Computed values

At the G₀W₀@r²SCAN level, BeSiS3 [P42/mnm] shows a lowest direct QP gap from one-shot GW starting from r2SCAN of 4.83 eV and a difference between the direct and fundamental band gaps (G0W0 from r2SCAN) of 0.45 eV.
At the DFT-r2SCAN level, orthorhombic platinum(II) iodide [Pmna] shows a shear elastic modulus of 3 GPa and a Young's modulus E of 7 GPa.
According to DFT-r2SCAN, trigonal ordered Ga0.2Al0.8 [P-3m1] has a shear elastic modulus of 32 GPa and a Young's modulus E of 85 GPa.
According to DFT-r2SCAN, the (10-10) surface of YMnCo4 [P63mc] has a workfunction of 3.2 eV.
According to DFT-r2SCAN, a (112)-oriented orthorhombic ordered In0.5Al1.5O3 surface [Pna2_1] has a specific surface energy of 1.5 J/m².
According to DFT-r2SCAN, MnCo3 [R-3m] has a magnetic moment per atom of 2.3 μB per atom. Experiment gives Co0.75Mn0.25 (alloy, Fm-3m) a saturation moment per atom of 0.5 μB (magnetisation).
According to DFT-r2SCAN, a (102)-oriented tetragonal NaPb4LaSe6 surface [I4_1/amd] has a specific surface energy of 0.3 J/m².
According to r²SCAN+rVV10, the (01-12) surface of SrAl2Ge2 [P-3m1] has a workfunction of 2.9 eV.
According to r²SCAN+D4, orthorhombic Ac2HPO2 [Pbcm] has a calculated Eg (direct) of 1.73 eV.
At the a learned potential, on a structure that the potential relaxed and DFT didn't level, tetragonal NbCu [P4/nmm] shows a MLIP-relaxed volume (no DFT relaxation) of 15.13 Å^3/atom, a ΔEf with both energy and relaxation from an ML potential instead of DFT of 0.170 eV/atom and an energy relative to competing phases from a machine-learning potential, on a geometry optimized with the potential but not with DFT of 170 meV atom⁻¹.
According to DFT-r2SCAN, a (010)-oriented orthorhombic Zn2Ge5N8 surface [Cmc2_1] has an ionization potential (IP) of 5.5 eV.
At the r²SCAN+U level, the (111) surface of Bi2MoO6 [Pca21] shows a specific surface energy of 0.6 J/m².